Calculated properties

NaCuMnTe2 [P3m1]
functional: SevenNet-0 (machine-learned potential)
heat of formation: -0.39 eV atom⁻¹

MnFeCo2Ge2 [Pmc21], superlattice with a 1 + 1 repeat
functional: r²SCAN
ρ: 8.197 g/cc
mean nearest-neighbour distance: 2.373 angstrom
lattice parameter a: 3.859 angstrom
unit-cell edge length b: 6.907 angstrom
cell parameter along the c axis: 5.684 angstrom
mean bond length at the Mn site for 13-fold coordination: 2.724 angstrom

atokite (Pd3Sn)
functional: LDA
remark: doubtful: it includes the strain energy of another functional's geometry
heat of formation: -0.53 eV atom⁻¹

Ta4Al3Si3 [P2/m], superlattice with a 1 + 1 repeat
functional: PBEsol
heat of formation: -0.30 eV atom⁻¹

GeP, 2D slab, bilayer, 0° twist, P over deeper-lying P
functional: HISS
calculated bandgap: 1.74 eV

Ti2Ni3 [Cmcm]
functional: r²SCAN
average DOS within approximately ±0.4 eV of the Fermi level: 0.709 states/eV per atom

zinc-blende ZnS
functional: HSE06
mean atomic volume: 20.0 Å³ per atom
experimental value: volume 19.84 Å³/atom (diffraction)

La2AuZnSi2 [P-6m2]
functional: PBEsol
calculated bandgap: 0.00 eV

V2CoIrNi2Si6 [Pm], superlattice with a 1 + 1 repeat
functional: LDA
calculated bandgap: 0.19 eV

Ti2CuAl3 [P-6m2]
functional: revTPSS
calculated bandgap: 0.00 eV

MnAl2Ga [P63/mmc]
functional: r²SCAN
average DOS within approximately ±0.4 eV of the Fermi level: 0.498 states/eV per atom
spin polarization near the Fermi level: -65.79 %
maximum site-projected spin moment: 2.118 Bohr magnetons

cristobalite-type GeO2 [P41212]
functional: DD-RSH-CAM
calculated bandgap: 8.27 eV
experimental value: GeO2 (rutile, P42/mnm): band gap 4.68 eV

Mg4La6GaSn [Cmmm], superlattice with a 1 + 1 repeat
functional: PBEsol
ρ: 5.353 g/cc
mean nearest-neighbour distance: 3.282 angstrom
lattice parameter a: 5.451 angstrom
unit-cell edge length b: 16.45 angstrom
cell parameter along the c axis: 7.744 angstrom
mean bond length at the Sn site for 12-fold coordination: 3.529 angstrom

InSb2Se, 2D slab, two monolayers stacked with a 180° twist, antimony above selenium
functional: mBEEF
average DOS within approximately ±0.2 eV of the Fermi level: 0.406 states/eV per atom

WPt2Co [Ama2]
functional: SevenNet-0 (machine-learned potential)
Voigt–Reuss–Hill shear modulus: 55.80 GPa
Young's modulus E in the Hill approximation: 155.9 GPa
maximum phonon frequency at Γ (simulation cell): 182.5 1/cm
Poisson's ratio (Voigt–Reuss–Hill average): 0.397
v_L (polycrystal): 4.249 km/s
shear sound speed (polycrystalline): 1.755 km/s

RhZn2Ga [P21/m]
functional: r²SCAN
mean bond length at the Zn site for 11-fold coordination: 2.694 angstrom

CaZnBiH [P3m1]
functional: PET-OMAD-S+D3(BJ) (machine-learned potential)
heat of formation: -0.48 eV atom⁻¹

Pt10SnPb [Pmma], superlattice with a 2 + 2 repeat
functional: r²SCAN
average DOS within approximately ±0.4 eV of the Fermi level: 0.796 states/eV per atom

BiSeI [P63mc]
functional: LDA
mean atomic volume: 32.6 Å³ per atom
experimental value: BiSeI (Pnma): volume 32.34 Å³/atom (293 K, diffraction)

IrPtAl2 [R-3m], superlattice with a 2 + 2 repeat
functional: PBEsol
heat of formation: -0.90 eV atom⁻¹

HfMn4Zn [F-43m]
functional: SevenNet-l3i5 (machine-learned potential)
Voigt–Reuss–Hill shear modulus: 51.16 GPa
Young's modulus E in the Hill approximation: 135.4 GPa
stiffness matrix element C11: 170.1 GPa
stiffness matrix element C12: 106.7 GPa
stiffness matrix element C44: 70.55 GPa
Poisson's ratio (Voigt–Reuss–Hill average): 0.323

Cs2TeSeS4 [P1]
functional: r²SCAN
conduction-band effective mass: 1.07 m_e

Li2Nb2FeRuPb2 [P-4m2], superlattice with a 1 + 1 repeat
functional: rSCAN
calculated bandgap: 0.67 eV

AgCu [Cmmm]
functional: r²SCAN
average DOS within approximately ±0.4 eV of the Fermi level: 0.271 states/eV per atom